DFT results

We ran HSE06@PBE on KNaTe in Pnma (on the lattice of KNaSe) and found that its theoretical smallest direct gap is 3.629 eV.

We ran HSE06@PBE on PbZn4Se5 in Imm2 and found that its theoretical smallest direct gap is 2.020 eV.

We ran PBEsol+U on O6PbSrTi2 in I-42m, #121 (+0.75% biaxial strain in the (110) plane) and found that its theoretical smallest direct gap is 2.150 eV.

We ran LDA on ScInN2 in P3m1 (+1.2% biaxial strain in the (0001) plane) and found that its theoretical smallest direct gap is 1.574 eV.

We ran LAK on a free-standing 2D crystal of AlSe and found that its theoretical smallest direct gap is 3.135 eV.

We ran PBE on Pb7S4Se3 in R3m, #160 and found that its theoretical smallest direct gap is 0.452 eV.

We ran mBJ on Bi3O7P in P-1, #2 (on the lattice of Bi3SbO7) and found that its theoretical smallest direct gap is 3.759 eV.

We ran HSE06@PBE on O8Si3Zr in R3m, #160 (at 2 GPa) and found that its theoretical smallest direct gap is 6.122 eV.

When ordered GaP0.5Sb0.5 in P-4m2, #115 (P-4m2 order with 33% unlike pairs) is calculated with HSE06@PBE, the theoretical smallest direct gap is 0.945 eV.

In experiments on unstrained NaCl (Fm-3m), the band gap is 8.5 eV. We ran HSE06@PBE on rock-salt NaCl in Fm-3m (+1% uniaxial strain along [001]) and found that its theoretical smallest direct gap is 6.459 eV.

When ordered MoS0.25Se1.75 in P3m1, #156 (-2% biaxial strain in the (0001) plane) is calculated with GFN1-xTB (tight binding), the theoretical smallest direct gap is 0.899 eV.

As measured, unstrained CdS (P63mc) has a band gap of 2.42 eV. When wurtzite CdS in P63mc (+3% biaxial strain in the (0001) plane, other dimensions held) is calculated with PBE, the theoretical smallest direct gap is 0.939 eV.